First-principles data

## high quartz (SiO₂), -3% biaxial strain in the (0001) plane
MACE-MPA-0+D3(BJ) (machine-learned potential) results
V/N: 13.4 Å³ per atom
lab value: unstrained SiO2 (P6222): volume = 13.23 Å³/atom (diffraction)

## GaTa₂ (#194)
LAK results
density of states within about 0.2 eV of the Fermi energy: 0.636 states/eV per atom

## WCS (#12), at 10 GPa
r2SCAN results
cell parameter a: 8.268 angstrom
cell parameter along the b axis: 3.051 angstrom
unit cell dimension c: 6.427 angstrom
ρ_calc: 11.04 g/cc
average distance from each atom to its closest neighbor: 2.051 angstrom
shortest center-to-vertex distance in the W coordination polyhedron: 2.170 angstrom

## KScPb2O6 (Amm2)
LDA results
remark: doubtful
density of states within about 0.2 eV of the Fermi energy: 0.044 states/eV per atom

## Ga2AlAs3 (I-4m2)
PBEsol results
direction-averaged hole mass m_h (harmonic mean): 0.169 m_e
Hill shear modulus: 41.60 GPa
polycrystalline Young's modulus (Hill): 104.3 GPa
VRH Poisson's ratio: 0.254
calculated Vickers hardness (empirical relation): 6.282 GPa

## LiBr, two-dimensional (2D) nanosheet
HSE06 results
calculated electronic band gap: 6.54 eV

## ZnMn₆GeC₂ (#123), +6.75% shear strain between [100] and [001]
PW91 results
density of states within about 0.2 eV of the Fermi energy: 0.729 states/eV per atom
near-E_F spin polarization: -40.35 %
maximum local spin moment: 2.354 Bohr magnetons

## PdFeAs₂Se₂ (#4), at 2.5 GPa
PBE0 results
calculated minimum direct band gap: 2.012 eV

## double perovskite AgCs₂AsCl₆, -1.2% uniaxial strain along [001]
PET-MAD-S 1.6 (machine-learned potential) results
E(ε) − E(0): 0.517 meV atom⁻¹
σ_uniaxial (tensile > 0): -0.487 GPa

## ordered Ga₀.₇₅Al₀.₂₅P₀.₇₅As₀.₂₅ (#8), +3% biaxial strain in the (010) plane, other dimensions held
PBE results
electron effective mass: 0.07 m_e

## Zr₂Pb₃O₇ (#139)
PBE results
electron effective mass: 0.39 m_e

## NiRuTi₂Si₂ (#11)
WC results
remark: doubtful: it includes the strain energy of another functional's geometry
E_f: -0.84 eV/atom

## Sn2BiNbO6 (Pmm2)
HSE06@PBE results
calculated electronic band gap: 2.64 eV

## Sn3Pb3Si2 (P3m1)
PBEsol results
remark: doubtful: it includes the strain energy of another functional's geometry
E_f: 0.32 eV/atom

## CuNaH₂O₂ (#5)
PBEsol results
direction-averaged hole mass m_h (harmonic mean): 2.690 m_e

## FeLiP (#129)
r2SCAN results
cell parameter a: 3.672 angstrom
unit cell dimension c: 5.843 angstrom
ρ_calc: 3.953 g/cc
average distance from each atom to its closest neighbor: 2.335 angstrom
shortest center-to-vertex distance in the Li coordination polyhedron: 2.628 angstrom
d_max from Li to its first coordination shell: 2.732 angstrom
lab value: a = 3.696 Å (single crystal)